Calculated properties

Crystal; Symmetry; System; Functional; Remark; Result; observed
rock-salt InN; Fm-3m; (001) surface, 13.9 Å film; DFT-PBE; -; computed bandgap energy 0.00 eV; bulk InN (wurtzite, P63mc): band gap 0.69 eV (298 K)
gamma-GaSe; R3m; sheet, 3 layers; PET-OMat-S+D3(BJ) (machine-learned potential); -; energy of cleavage 0.32 J/m²; -
TiTaW2; P-3m1; -; SevenNet-0 (machine-learned potential); -; "elastic constant C44 36.48 GPa; Poisson's ratio ν_H in the Hill approximation 0.416"; -
RbKTl4Bi2; R-3m; -; PET-OMat-S (machine-learned potential); -; bulk modulus B_0 22 GPa; -
ScInN2; R-3m; neutral In-on-Sc antisite, 28-atom cell, from the pure elements; MACE-MPA-0 (machine-learned potential); -; defect formation enthalpy ΔH_f 4.48 eV; -
ScInGaAlS6; Cm; -; revPBE; -; effective mass of electrons 0.64 m₀; -
γ-CuBr; F-43m; (110) surface, 6.1 Å film; DFT (r2SCAN); -; "mean nearest-neighbor separation 2.370 Å; film thickness t from the outermost nuclear positions 4.570 Å; shortest interatomic distance 2.337 Å"; -
ordered Sn0.25Si0.75; Cmcm; (001)-oriented surface, H-passivated thin film, t = 6.0 Å; HSE06@PBE; -; electron affinity χ 3.07 eV; -
TiIrSi2; P21/m; -; DFT-PBEsol; -; "cell length a 4.646 Å; b 3.994 Å; length of lattice vector c 6.113 Å; density 8.795 g/cm3; mean nearest-neighbor separation 2.428 Å; β (conventional cell) 99.49 °"; -
δ-WN; P-6m2; neutral N vacancy, 36-atom cell, W-rich; DFT-PBEsol; -; defect formation enthalpy ΔH_f -0.56 eV; -
ordered Hf0.25Ti0.75O2; P2/m; niobium-for-titanium substitution (Nb_Ti) (site 1 of 2), 1/6 substitution; DFT-PBE; doubtful; "net spin magnetisation per cell 0.000 Bohr magnetons; maximum site-projected spin moment 0.000 Bohr magnetons"; -
GeSi2N4; Cc; B substituting for Ge, 1 in 4; DFT-PBE; -; "computed max. energy gap near E_F 3.400 eV; computed energy separation between the highest filled and lowest empty states 0.000 eV"; -
InGaAsSb; R3m; (11-20) surface, 8.8 Å film; DFT-PBE; -; electron affinity χ 3.96 eV; -
matlockite-type SrFCl; -; -; DFT-PBE; -; "cell length a 4.165 Å; length of lattice vector c 7.053 Å; density 3.856 g/cm3; mean nearest-neighbor separation 2.720 Å; mean Sr–neighbor distance (4 nearest neighbors) 2.516 Å"; a = 4.126, c = 6.958 Å (diffraction)
ZnPb3O4; P4mm; indium-for-lead substitution (In_Pb) (site 3 of 3), 16.7% In doping; DFT (r2SCAN); -; "computed max. energy gap near E_F 0.713 eV; computed energy separation between the highest filled and lowest empty states 0.516 eV"; -
GeCSi4; C2221; -; PET-OMAD-S (machine-learned potential); -; "isotropic aggregate V_S 4.636 km/s; Debye temperature from elastic wave velocities 603.5 K"; -